Computed values

formula	symmetry	system	expt.	functional	remark	result
wurtzite MgO	P6$_{3}$mc	-	MgO (Fm-3m): band gap = 7.77 eV (reflectance)	HSE	-	calculated band-gap energy 5.09 eV
PX-phase PbTiO$_{3}$	-	+3.6% (001) biaxial strain, out-of-plane dimension fixed	-	r²SCAN	-	average nearest-neighbour interatomic distance 1.925 Å; smallest first-neighbour distance of titanium 1.787 Å; longest Ti–neighbour distance in the first coordination sphere 1.963 Å
tin sulfide SnS	-	freestanding sheet, same cell size and shape as SnSe	-	GGA-PBEsol	-	valence band maximum below the vacuum level 4.91 eV
trigonal Mg$_{2}$AsCl	P3m1	-	-	PBE+D3(BJ)	doubtful	directionally averaged hole effective mass (harmonic mean) 0.306 mₑ
hexagonal palladium selenide PdSe	P6$_{3}$/mmc	-	-	DFT-LDA	doubtful: it includes the strain energy of another functional's geometry	E − E(P42/m) 11.24 meV per atom
monoclinic Sb$_{2}$Se$_{3}$	C2/m	at 2 GPa	Sb2Se3 (orthorhombic, Pnma) at ambient pressure: density = 5.81 g/cm³	PBE+D3(BJ)	-	unit-cell parameter a 14.18 Å; b-axis lattice constant 3.929 Å; lattice constant c 8.851 Å; ρ$_{calc}$ 6.486 g cm⁻³; average nearest-neighbour interatomic distance 2.672 Å; d$_{avg}$ (Se site to first-shell neighbours) 2.837 Å
monoclinic intermetallic Fe$_{7}$Co$_{5}$Ni$_{2}$	P2/m	ε_[001] = +1%, uniaxial	-	GGA-PBEsol	-	longest Ni–neighbour distance in the first coordination sphere 2.767 Å; average lateral strain -0.431 %
NbFeCoSi	F-43m	+3% uniaxial strain along [110], other dimensions held	-	GGA-PBEsol	-	magnetization M 0.49 μB/atom
ordered MoSe$_{0.5}$Te$_{1.5}$	-	freestanding sheet, uniaxial strain of +1% parallel to the shortest primitive vector, no Poisson relaxation	-	HSE	doubtful	valence band maximum below the vacuum level 5.49 eV
rhombohedral intermetallic Sr$_{2}$Cd$_{4}$TlIn	R$\bar{3}$m	-	-	PET-OMAD-S (machine-learned potential)	-	formation enthalpy -0.26 eV per atom
monoclinic La$_{8}$N$_{4}$S$_{3}$Se$_{3}$	Pm	-0.75% (001) biaxial strain	-	GGA-PBEsol	-	unit-cell parameter a 6.999 Å; b-axis lattice constant 4.014 Å; lattice constant c 15.48 Å; ρ$_{calc}$ 5.729 g cm⁻³; average nearest-neighbour interatomic distance 2.562 Å; smallest first-neighbour distance of nitrogen 2.330 Å
orthorhombic HfZrGe$_{2}$O$_{8}$	Pmmm	-	-	HSEsol	-	calculated band-gap energy 2.50 eV
orthorhombic ordered Ta$_{0.25}$Nb$_{0.75}$O$_{2}$	Pmmm	-1% (010) biaxial strain	-	GGA-PBE	-	longest O–neighbour distance in the first coordination sphere 2.084 Å; ε$_{⊥}$ (normal to the (010) plane) 0.410 %
rhombohedral lithium titanium tungsten oxide Li$_{2}$TiWO$_{6}$	R3	-	-	MACE-MPA-0 (machine-learned potential)	-	average volume per atom 10.5 Å³/atom
tetragonal intermetallic Ag$_{2}$InSn	P4/mmm	+2% (001) biaxial strain	-	GGA-PBEsol	-	unit-cell parameter a 4.470 Å; lattice constant c 4.139 Å; ρ$_{calc}$ 9.021 g cm⁻³; average nearest-neighbour interatomic distance 3.046 Å; smallest first-neighbour distance of silver 3.046 Å; longest Ag–neighbour distance in the first coordination sphere 3.161 Å
orthorhombic intermetallic MgHf$_{2}$Nb	Pmm2	-	-	GGA-PBE	-	lowest optical phonon frequency at Γ (imaginary shown as negative) 30.23 cm-1
trigonal AlBN$_{2}$	P3m1	-	-	HSE	-	calculated lowest direct bandgap 3.992 eV
orthorhombic BaSrF$_{2}$Cl$_{2}$	Imma	+1% [010] uniaxial strain, lateral dimensions fixed	-	PBE+D3(BJ)	-	electron effective mass m* 0.57 mₑ
rhombohedral scandium gallium aluminum oxide ScGa$_{2}$AlO$_{6}$	R3	-2% (0001) biaxial strain	-	PBEsol0	-	calculated band-gap energy 6.99 eV
rock-salt NiO	-	+1% (001) biaxial strain	unstrained NiO (cubic, Fm-3m): density = 6.67 g/cm³ (298 K)	GGA-PBEsol	not the ground state	ρ$_{calc}$ 7.078 g cm⁻³; average nearest-neighbour interatomic distance 2.033 Å; smallest first-neighbour distance of nickel 2.033 Å; longest Ni–neighbour distance in the first coordination sphere 2.076 Å; ε$_{⊥}$ (normal to the (001) plane) -1.063 %
monoclinic ordered Ga$_{0.5}$Al$_{0.5}$	Cm	+2.25% [001]/[010] shear strain	-	GGA-PBEsol	-	average nearest-neighbour interatomic distance 2.815 Å; smallest first-neighbour distance of gallium 2.810 Å; longest Ga–neighbour distance in the first coordination sphere 3.014 Å
monoclinic magnesium tin zinc oxide MgSnZn$_{2}$O$_{4}$	Cm	-	-	DFT-LDA	-	directionally averaged hole effective mass (harmonic mean) 1.387 mₑ
Pb2ZrTiO6	P4mm	-3% biaxial strain in the (001) plane, other dimensions held	-	HSE	-	calculated lowest direct bandgap 3.719 eV
SnO	Pmn21	-0.5% biaxial strain in the (010) plane	unstrained SnO (P4/nmm): volume = 18.13 Å³/atom (296 K, diffraction)	PBE+D3(BJ)	-	average volume per atom 18.4 Å³/atom